{"formula": "Cd2Ge2As3P", "sg": "C2", "xc": "r2SCAN+rVV10", "volume per atom [Å³/atom]": 24.2}
{"formula": "CdBe2Te3", "sg": "Cmc21", "xc": "DFT (r2SCAN)", "volume per atom [Å³/atom]": 26.2}
{"formula": "CdIn3", "sg": "P63/mmc", "xc": "DFT (r2SCAN)", "volume per atom [Å³/atom]": 25.6}
{"formula": "La3Ni6Zn5", "sg": "Immm", "xc": "DFT (r2SCAN)", "volume per atom [Å³/atom]": 16.9}
{"formula": "HfPtZn2", "sg": "F-43m", "xc": "DFT (r2SCAN)", "volume per atom [Å³/atom]": 15.9}
{"formula": "tetragonal barium yttrium tantalate", "xc": "DFT (r2SCAN)", "volume per atom [Å³/atom]": 15.1}
{"formula": "silver(I) dichromate", "sg": "P-1", "xc": "r2SCAN+rVV10", "volume per atom [Å³/atom]": 12.8, "expt.": "volume = 13.74 Å³/atom (diffraction)"}
{"formula": "barium antimonate", "sg": "P-31m", "xc": "DFT (r2SCAN)", "volume per atom [Å³/atom]": 15.8, "expt.": "volume = 15.59 Å³/atom (294 K, diffraction)"}
{"formula": "Y4In2O", "sg": "I4/mmm", "xc": "DFT (r2SCAN)", "volume per atom [Å³/atom]": 25.2}
{"formula": "La3Ga4", "sg": "Immm", "xc": "r2SCAN+rVV10", "volume per atom [Å³/atom]": 25.9}
{"formula": "Ba4Cu2Sc2O9", "sg": "Fmmm", "xc": "DFT (r2SCAN)", "volume per atom [Å³/atom]": 16.0}
{"formula": "LiTiAl6", "sg": "P4/mmm", "xc": "DFT (r2SCAN)", "volume per atom [Å³/atom]": 15.7}
{"formula": "zinc(II) oxide", "xc": "DFT (r2SCAN)", "volume per atom [Å³/atom]": 11.8, "expt.": "volume = 11.90 Å³/atom (293 K, diffraction)"}
{"formula": "Cu6InGe", "sg": "Pmm2", "xc": "r2SCAN+rVV10", "volume per atom [Å³/atom]": 12.9}
{"formula": "corundum (aluminum oxide)", "case": "spin polarization neglected", "xc": "DFT (r2SCAN)", "volume per atom [Å³/atom]": 8.5, "expt.": "Al2O3 (R-3c): volume = 8.47 Å³/atom (diffraction)"}
{"formula": "La8Ge5I", "sg": "I-4", "xc": "DFT (r2SCAN)", "volume per atom [Å³/atom]": 29.9}
{"formula": "Sc4Ga2O", "sg": "I4/mmm", "xc": "DFT (r2SCAN)", "volume per atom [Å³/atom]": 18.5}
{"formula": "Hf2Sn", "sg": "P63/mmc", "xc": "DFT (r2SCAN)", "volume per atom [Å³/atom]": 21.3}
{"formula": "SrMgO2", "sg": "P3121", "xc": "DFT (r2SCAN)", "volume per atom [Å³/atom]": 15.3}
{"formula": "Zr6Ti4Al3Sb3", "sg": "P-62m", "xc": "DFT (r2SCAN)", "volume per atom [Å³/atom]": 19.9}
{"formula": "rock-salt magnesium selenide", "xc": "DFT (r2SCAN)", "volume per atom [Å³/atom]": 20.5}
{"formula": "La3AlO6", "sg": "Cmc21", "xc": "DFT (r2SCAN)", "volume per atom [Å³/atom]": 15.6}
{"formula": "Co2Sn3S3", "sg": "R-3", "xc": "DFT (r2SCAN)", "volume per atom [Å³/atom]": 18.8}
{"formula": "Cr4Al", "sg": "I4/m", "xc": "DFT (r2SCAN)", "volume per atom [Å³/atom]": 13.2}